Calculated properties

Formula	Symmetry	Method	Formation energy per atom [eV atom⁻¹]	lab value
gadolinite-(Y) (FeBe2Y2Si2O10)	-	r2SCAN+U	-3.25	-
YCaCsBr6	P-31c, no. 163	r2SCAN+rVV10	-2.18	-
Rb4Ca3Cl10	I4/mmm	r2SCAN+rVV10	-2.58	-
NiNbTi	Fmmm, no. 69	r2SCAN	-0.24	-
AuCeGeH	P4/nmm, no. 129	r2SCAN	-0.68	-
Ag2PbGeS4	Ama2	r2SCAN	-0.41	Ag2PbGeS4 (phase not stated): formation enthalpy -303.6 kJ/mol (298 K, saturated solid solution based on the compound, extrapolated from 240-290 C, EMF)
Sr2Mg3Zn4	Cmce	r2SCAN	-0.12	-
SbI2F6	P-1, no. 2	r2SCAN+rVV10	-1.91	-
Bi2O3 (bismuth sesquioxide)	Fdd2, no. 43	r2SCAN	-1.13	Bi2O3 (monoclinic, P21/c): formation enthalpy -574 kJ/mol (298 K)
Ba4PdPtI2	P2/m	r2SCAN+rVV10	-1.22	-
TiSb	P213	r2SCAN	-0.53	TiSb (P63/mmc): formation enthalpy -126.6 kJ/mol (powder, 298 K, high-temperature direct synthesis calorimetry)
Na11Zn2O8	Pmm2	r2SCAN	-1.38	-
YbCo6Ge6	P6/mmm	r2SCAN	-0.18	-
Ti3AgBa4O12	Im-3m, no. 229	r2SCAN	-2.83	-
CsLi2TcBr8	P-1	r2SCAN+rVV10	-1.14	-
AuI3 (auric iodide)	P-1, no. 2	r2SCAN+rVV10	-0.04	-
Ru2BiYO7	Imma, no. 74	r2SCAN	-1.84	-
Ba8As3NI4	R-3m, no. 166	r2SCAN+rVV10	-1.60	-
RaCs4Cl6	R-3c, no. 167	r2SCAN+rVV10	-2.45	-
Ti3CoAl3Ge2	P-62m	r2SCAN	-0.53	-
Ag7Yb2	Cmcm, no. 63	r2SCAN	-0.23	-
CsNaRe2O8	P-3m1	r2SCAN	-2.01	-
Cr3CsTe5	C2/m, no. 12	r2SCAN+rVV10	-0.65	-
RhTlK2Cl8	P2/m, no. 10	r2SCAN+rVV10	-1.34	-